formula  symmetry  system  functional  result  experimental value
rhombohedral O5Sc2Zn2  R3m, rhombohedral  -  DFT (LDA)  theoretical largest gap near E_F 2.453 eV; theoretical gap between the highest occupied and lowest unoccupied levels 2.453 eV  -
orthorhombic ordered ZnS0.5Se0.5  Pmc2_1, orthorhombic  -  HSE12s  theoretical largest gap near E_F 2.812 eV; theoretical gap between the highest occupied and lowest unoccupied levels 2.812 eV  -
monoclinic Cd7SSe2Te4  Cm, monoclinic  -  hybrid DFT (HSE06)  theoretical largest gap near E_F 1.270 eV; theoretical gap between the highest occupied and lowest unoccupied levels 1.270 eV  -
orthorhombic KNaPdSe2  Cmc2_1, orthorhombic  Pd-site Al, 1-in-6 replacement  hybrid DFT (HSE06)  theoretical largest gap near E_F 1.868 eV; theoretical gap between the highest occupied and lowest unoccupied levels 0.000 eV  -
PtS2  -  neutral Pt-on-S antisite in a sheet, 36-atom cell  hybrid DFT (HSE06)  theoretical largest gap near E_F 2.491 eV; theoretical gap between the highest occupied and lowest unoccupied levels 2.491 eV  -
tetragonal Cu2O2Sr  I4_1/amd, tetragonal  -  hybrid DFT (HSE06)  theoretical largest gap near E_F 3.232 eV; theoretical gap between the highest occupied and lowest unoccupied levels 3.232 eV  band gap 3.3 eV
monoclinic Mo2O8Zr  C2/c, monoclinic  -  HSE12  theoretical largest gap near E_F 4.814 eV; theoretical gap between the highest occupied and lowest unoccupied levels 4.814 eV  -
KNa4CuO2Se  P4/mmm  Sb substituting for Se, 1 in 4  DD-RSH-CAM  theoretical largest gap near E_F 1.481 eV; theoretical gap between the highest occupied and lowest unoccupied levels 0.000 eV; total magnetization of the cell 1 μ_B; maximum spin magnetic moment on a single atom 0.539 μ_B  -
triclinic HgS2Tl4  P-1, triclinic  S-site As, 1-in-10 replacement  DFT (r2SCAN)  theoretical largest gap near E_F 0.438 eV; theoretical gap between the highest occupied and lowest unoccupied levels 0.000 eV  -
CdZn2S3  Imm2  -  DFT (LDA)  theoretical largest gap near E_F 1.399 eV; theoretical gap between the highest occupied and lowest unoccupied levels 1.399 eV  -
trigonal AlPSi  P3m1, trigonal  Al-site Ga (next to 3 P and 1 Si), 1-in-18 replacement  DFT (LDA)  theoretical largest gap near E_F 1.013 eV; theoretical gap between the highest occupied and lowest unoccupied levels 1.013 eV  -
monoclinic AlGa4N3P2  C2, monoclinic  -  GW (G0W0 from PBE)  theoretical largest gap near E_F 2.303 eV; theoretical gap between the highest occupied and lowest unoccupied levels 2.303 eV  -
GeS2  P42/nmc  -  DD-RSH-CAM  theoretical largest gap near E_F 2.767 eV; theoretical gap between the highest occupied and lowest unoccupied levels 2.767 eV  GeS2 (phase not stated): band gap 3.4 eV
monoclinic HfPt2Se8Sn  P2/m, monoclinic  -  hybrid DFT (HSE06)  theoretical largest gap near E_F 0.820 eV; theoretical gap between the highest occupied and lowest unoccupied levels 0.820 eV  -
trigonal BiBr6HgRb  P312, trigonal  neutral Ar at an interstitial site, 27-site supercell  ωB97X  theoretical largest gap near E_F 8.000 eV; theoretical gap between the highest occupied and lowest unoccupied levels 8.000 eV  -
ilmenite-type ZnTiO3  R-3  Pd substituting for Zn, 1 in 8  DD-r2SCANH  theoretical largest gap near E_F 3.607 eV; theoretical gap between the highest occupied and lowest unoccupied levels 3.607 eV; total magnetization of the cell 2 μ_B; maximum spin magnetic moment on a single atom 1.423 μ_B  undoped ZnTiO3 (R-3): band gap 3.1 eV